Calculated properties

1. ordered Sc$_{0.5}$Ga$_{0.5}$N (Fd$\bar{3}$m): DFT (LDA) (remark: doubtful: it includes the strain energy of another functional's geometry) configurational energy (R$\bar{3}$m ordering taken as zero) 7.403 meV atom⁻¹
2. CdK$_4$P$_2$ (R$\bar{3}$m), +1% [0001] uniaxial strain: DFT (LDA) calculated direct band gap 0.957 eV
3. rock-salt potassium fluoride, +1.5% strain along the [111] axis, no transverse cell relaxation: DFT-PBEsol average nearest-neighbour interatomic distance 2.668 Å, shortest F–neighbor distance in the first coordination shell 2.668 Å, longest center-to-vertex distance in the F coordination polyhedron 2.668 Å
4. NbTaO$_5$ (Pm): GW (G0W0@PBE) calculated direct band gap 3.941 eV
5. B-tantalum pentoxide (C2/c), (010) biaxial strain, ε$_∥$ = +2.25%, ε$_⊥$ = 0: HSE06@PBE calculated direct band gap 4.961 eV [expt.: unstrained Ta2O5 (Amm2): band gap = 4.0 eV (powder, diffuse reflectance)]
6. Mg3Zn3SSe5 (Cm), +2.25% biaxial strain in the (001) plane: PET-OMAD-S (machine-learned potential) V/N 24 Å³ per atom
7. PdMoSi (F$\bar{4}$3m): DFT-r2SCAN (remark: without LO-TO splitting) highest-frequency Γ mode without LO–TO splitting 243 cm^-1
8. 2H-copper gallium oxide: rVV10 calculated direct band gap 1.369 eV [expt.: CuGaO2 (Pna21): band gap = 1.47 eV (powder, diffuse reflectance absorption edge)]